r2SCAN run on YCo3(01-12) surface in R-3m, #166 finished: work function Φ = 3.46 eV
r2SCAN+rVV10 run on BeCdSn2As4 in I-42m, #121 finished: volumetric mass density = 5.53 g/cm^3, energy relative to competing phases = 10 meV per atom, cohesive energy per atom = 3.26 eV per atom
r2SCAN run on BaLa2ZnO5 in I4/mcm, #140 finished: BTE-calculated LTC along the a axis at 300 K using r2SCAN = 2.39 W/m·K, lattice contribution to the thermal conductivity along b at 300 K (Boltzmann transport, r2SCAN meta-GGA) = 2.39 W/m·K, lattice thermal conductivity κ_L in the c direction at 300 K from the phonon BTE with the r2SCAN functional = 2.80 W/m·K, phonon mean free path at 50% cumulative lattice thermal conductivity at 300 K (BTE, r2SCAN) = 15.2 nm, isotopically pure average lattice thermal conductivity at 300 K (r2SCAN, BTE) = 2.53 W/m·K, 4-phonon to total scattering rate ratio for heat-carrying modes (phonon BTE, r2SCAN, 300 K) = 10.3 %
r2SCAN run on CuMg2GaSe4(102) surface in I-42m, #121 finished: γ_surf = 0.50 J/m^2
HSE06 run on Cu2MgSiTe3S in Cm, #8 finished: calculated lowest direct bandgap = 1.75 eV, calculated electronic band gap E_g with SOC included = 1.60 eV
r2SCAN with the gap of HSE06, with independent particles run on LiInSi2O6 pyroxene finished: film extinction coefficient at 633 nm = 0.00, refractive index n of the film at 633 nm = 1.68
Boltzmann equation in r2SCAN+rVV10 run on ScAsS in Pnma, #62, temperature: 300 finished: mean relative spectral width of the phonon modes at 300 K from Boltzmann transport theory at the r²SCAN level = 0.86 %, fractional contribution of intermode tunnelling to κ_ph at T = 300 K from the phonon Boltzmann equation in r2SCAN = 2.07 %
r2SCAN run on ZnTi5N6 in C2/m, #12 finished: volumetric mass density = 5.64 g/cm^3, energy relative to competing phases = 56 meV per atom, cohesive energy per atom = 6.08 eV per atom, D(E_F) = 0.36 per eV per atom
r2SCAN run on Ta3Co5B2 in P4/mbm, #127 finished: atomic volume = 11.5 Å³ per atom
r2SCAN run on LaOsGe3 in I4mm, #107 finished: compression modulus = 108 GPa
strained cells' levels (r2SCAN, without spin-orbit coupling) run on K2Mg3SiP4 in C222, #21 finished: valence-band deformation potential = 2.0 eV
PET-MAD, in a cluster expansion on structures that the potential relaxed and DFT didn't run on In2GaP3 in I-4m2, #119, pair: Ga In finished: antisite concentration at 1000 K from a cluster expansion fitted to a machine-learned potential = 66.7 %, E_ord (MLIP-CE) = -3 meV per atom
an optimally tuned hybrid (PBE-based, with a spin-orbit correction) run on SrIn2O4 in Pnma, #62 finished: min. direct gap minus E_g (optimally tuned hybrid DFT) = 0.06 eV
r2SCAN, from the optical spectrum run on BaSrZrNbO6 in F-43m finished: ω_p,intra = 3.48 eV
r2SCAN with the gap of HSE06, with independent particles run on Rb2Mg2Si2O7 in P-31m, #162 finished: maximum principal long-wavelength index of refraction = 1.69, Wemple–DiDomenico oscillator energy = 13.7 eV
r2SCAN run on Lu2CdO4 in Pnma finished: volumetric mass density = 9.61 g/cm^3, energy relative to competing phases = 104 meV per atom, cohesive energy per atom = 6.03 eV per atom
r2SCAN run on La3Al2O7(103) surface in I4/mmm, #139 finished: work function Φ = 2.08 eV
r2SCAN+U run on SrBiFeTiO6 in R3 finished: phonon mean free path at 50% cumulative lattice thermal conductivity at 300 K (BTE, r2SCAN+U) = 44.7 nm, four-phonon scattering fraction for heat-carrying modes at 300 K from the Boltzmann transport equation with r2SCAN+U = 14.7 %
PBE0 run on BaHf(BO3)2 in R-3c, #167 finished: E_form = -3.10 eV per atom
r2SCAN run on orthorhombic Ruddlesden–Popper La4Ni3O10 in Cmce, #64 finished: atomic volume = 12.2 Å³ per atom [measured: volume = 12.16 Å³/atom (diffraction)]
r2SCAN+rVV10 run on BaCuScTe3 in Cmcm, #63 finished: volumetric mass density = 6.01 g/cm^3, energy relative to competing phases = -28 meV per atom, cohesive energy per atom = 4.38 eV per atom
r2SCAN+U with the gap of HSE06, with independent particles run on MgMnF6 in R-3 finished: film extinction coefficient at 248 nm = 0.00, refractive index n of the film at 248 nm = 1.83
derived from AMSET without the carriers' screening of phonons (r2SCAN's bands fitted to HSE06's, with spin-orbit coupling), and from the phonons' Boltzmann equation (r2SCAN) run on Zn3TeSe2 in Cc finished: dimensionless figure of merit at 900 K, optimized over hole concentration, with the phonon thermal conductivity scaled from 300 K = 0.294
Boltzmann equation in r2SCAN run on chalcopyrite BeSnP2 finished: fractional contribution of intermode tunnelling to κ_ph at T = 300 K from the phonon Boltzmann equation in r2SCAN = 0.39 %, ratio of κ_L in the most conductive direction to that in the least conductive at 300 K (Boltzmann transport, r²SCAN) = 1.12, minimum principal component of κ_ph(300 K) from the BTE at the r²SCAN level = 33.05 W/m·K, mean relative spectral width of the phonon modes at 300 K from Boltzmann transport theory at the r²SCAN level = 0.28 %, average lattice thermal conductivity at 300 K (r2SCAN) = 35.7 W/m·K